Calculated properties

r2SCAN meta-GGA predicts that monoclinic K4Sc14Se21 in C2/m, No. 12 has a volume per atom of 26 Å³ per atom.

r²SCAN+rVV10 gives cubic Ti3TaN4 in Pm-3m, No. 221 a rigidity modulus of 199 GPa and a modulus of elasticity of 493 GPa.

r2SCAN meta-GGA predicts that monoclinic Sr2InAsO6 in P21/c, No. 14 has a net magnetic moment μ of 0.0 μB/atom.

r²SCAN+rVV10 gives monoclinic Pb2Ti3O8 in C2/m, No. 12 a calculated E_g (direct) of 2.05 eV.

r²SCAN+rVV10 gives a neutral vacant strontium site in monoclinic SrAs3 in C2/m, No. 12 a total magnetic moment change ΔM upon vacancy formation of 0.00 μB.

r²SCAN+rVV10 predicts that Zn4InAsSe4 in R3m has a calculated bandgap of 0.7 eV.

r²SCAN+rVV10 predicts that rhombohedral TeF6 in R-3, No. 148 has a net magnetic moment μ of 0.0 μB/atom.

r2SCAN meta-GGA gives monoclinic LiV4O10 in C2/m, No. 12 a volumetric mass density of 3.23 g/cm^3, an energy relative to competing phases of 27 meV atom⁻¹, a cohesive energy of the solid of 5.76 eV atom⁻¹ and a density of states at the Fermi energy of 0.14 per eV per atom.

r2SCAN meta-GGA predicts that MgRe2N4 in P2 has a net magnetic moment μ of 0.0 μB/atom.

r2SCAN meta-GGA gives CsHf10RhZn3Bi4 in P4mm a bulk modulus K of 57 GPa.

r²SCAN+rVV10 gives tetragonal TlInCl2 in P4mm, No. 99 a volume per atom of 28 Å³ per atom.

r2SCAN meta-GGA gives Y7Co6Al5 in Pmn21 a rigidity modulus of 38 GPa and a modulus of elasticity of 97 GPa.

r2SCAN meta-GGA gives a sodium self-interstitial in triclinic Na7Ba4CaMg4SiO4(PO4)7 in P1, No. 1 an excess volume of the cell with one added Na atom over the pristine cell of 39.5 Å3.

When MgTe (F-43m) is measured, the band gap is 3.6 eV. HSE06 hybrid DFT predicts that cubic MgTe in Pa-3, No. 205 has a calculated bandgap of 2.3 eV.

the study of a defect (r²SCAN+rVV10, against HSE06's band edges) predicts that the hydrogen interstitial in tetragonal Zr8O8TeSe3S4 in P4mm, No. 99 has a defect formation energy at mid-gap under the most favorable growth conditions of 1.03 eV.

As measured, OsP4 (P-1) has a band gap of 0.6 eV (h, triclinic, powder, 450 to 500 K, thermal gap, twice the resistivity activation energy, resistivity vs temperature). HSE06 hybrid DFT predicts that β-OsP4 has a calculated bandgap of 2.0 eV.

Experiment gives ZnMoO4 (P-1) a formation enthalpy of -1139.7 kJ/mol. HSE06 hybrid DFT gives wolframite-type ZnMoO4 an enthalpy of formation of -1.8 eV atom⁻¹.

r2SCAN meta-GGA predicts that trigonal YO in P-3m1, No. 164 has a bulk modulus K of 81 GPa.

r2SCAN meta-GGA gives rhombohedral Tl2Sc6Sb3Te6 in R-3, No. 148 an enthalpy of formation of -1.1 eV atom⁻¹.

a fit to the RPA's screening (on r²SCAN's bands) gives tetragonal Cu2BeSiTe4 in I-4, No. 82 a screening parameter of 1.21 Å⁻¹.

When Co2MnGe (L21, Fm-3m) is measured, the ordered moment is 3.6 μB (for Mn) and the saturation magnetisation is 1.259 T. r2SCAN meta-GGA predicts that orthorhombic Co2MnGe in Imm2, No. 44 has a maximum local moment m_max of 3.42 μB, a μ_0M of 1.57 T, an abs(P(E_F)) of 28 % and an energy by which FM order is favored over the best competing order of 36 meV per magnetic atom.

r2SCAN meta-GGA predicts that monoclinic Zr2GeSeS4(100) in P21/m, No. 11 has an IP of 5.6 eV.

r2SCAN meta-GGA gives tetragonal RbGaF3 in P4/nmm, No. 129 a volume per atom of 17 Å³ per atom.

Experiment gives MgO (Fm-3m) a band gap of 7.7 eV (rock salt). HSE06 hybrid DFT predicts that MgO in Fm-3m has a calculated bandgap of 6.6 eV.